DFT results

CsCl-type FeAl by B3LYP => energy of formation -0.21 eV/atom; vs expt.: formation enthalpy = -50 kJ/mol (thermochemical measurement)
V5Si3 (I4/mcm) by r2SCAN+rVV10 => volume 12.8 Å³/atom; vs expt.: volume = 13.21 Å³/atom (diffraction)
Eu2O2(SO4) (C2/c) by HSE06+D3 => net moment 1.33 μB/atom
Ba3MgNb2O9 (P-3m1) by PBE+D3 => electronic permittivity 4.86
Ba2B6O9(OH)4 (P2_1) by r2SCAN+D3 => computed least direct gap 6.15 eV
YNiC2 (Amm2) by revPBE+D3 => energy of formation -0.37 eV/atom
TiOBr (Pmmn) by revTPSS (remark: it relaxed far from the starting structure) => lattice constant a 3.384 Å, lattice constant b 4.081 Å, lattice constant c 9.752 Å; vs expt.: a = 3.485 Å (short in-plane axis, on the paper's own axes)
KEuGeS4 (P21) by r2SCANh => volume 26.4 Å³/atom; vs expt.: volume = 25.33 Å³/atom (167 K, diffraction)
ThRh3 (Pm-3m) by rev-vdW-DF2 => net moment 0.00 μB/atom
RbPb2Br5 (I4/mcm) by HSE06 => computed band gap 3.90 eV; vs expt.: optical gap = 3.51 eV (tetragonal layered, powder, optical absorption spectroscopy)
CuAl2O4 (Fd-3m) by B3LYP => energy of formation -2.59 eV/atom; vs expt.: formation enthalpy = -1824 kJ/mol, or -2.701 eV/atom (powder, DSC of the reaction with CO)
calcite (CaCO3) by revPBE => electronic permittivity 2.66; vs expt.: electronic permittivity = 2.182 (calcite, along c, extrapolated from visible refractive index, refractive index dispersion)
K3B6O10Cl (R3m), structure relaxed at the r²SCAN level by TASK => computed band gap 8.61 eV
eulytine-type Bi4Ge3O12 by LDA => energy of formation -1.75 eV/atom
KNbO3 (Pm-3m) by HSE06 => computed least direct gap 3.56 eV
trogtalite (CoSe2) by LAK => spin moment of Co 2.45 μB
Cr2SiO4 (Fddd) by revPBE+D3 (remark: D3 may have made this false) => lattice constant a 5.706 Å, lattice constant b 9.424 Å, lattice constant c 11.105 Å; vs expt.: a = 5.701, b = 9.585, c = 11.165 Å (diffraction, on the paper's own axes)
Cd4As2Br3 (Pa-3) by BEEF-vdW => lattice constant a 13.064 Å; vs expt.: a = 12.625 Å (150 K, diffraction)
C14 ZrAl2 (P6_3/mmc) by BEEF-vdW => energy of formation -0.56 eV/atom; vs expt.: formation enthalpy = -147 kJ/mol (give or take 0.024, at 298 K, from a review of thermodynamic studies)
KEuPSe4 (P2_1/m) by LDA => volume 26.3 Å³/atom; vs expt.: volume = 29.30 Å³/atom (173 K, diffraction)
wolframite-type MgWO4 (P2/c) by vdW-DF3-opt2 => bulk modulus 143 GPa; vs expt.: bulk modulus = 144 GPa (single crystal, high-pressure single-crystal diffraction of Macavei and Schulz)
BaCuB2O5 (C2) by PBE+D3 => electronic permittivity 4.04
hexagonal CrH by r2SCAN => spin moment of Cr 2.34 μB
KInSe2 (C2/c) by PBE0 => computed band gap 3.16 eV; vs expt.: KInSe2 (C2/c): optical gap = 2.71 eV (at an unstated temperature, from a Tauc plot of absorption, on a film)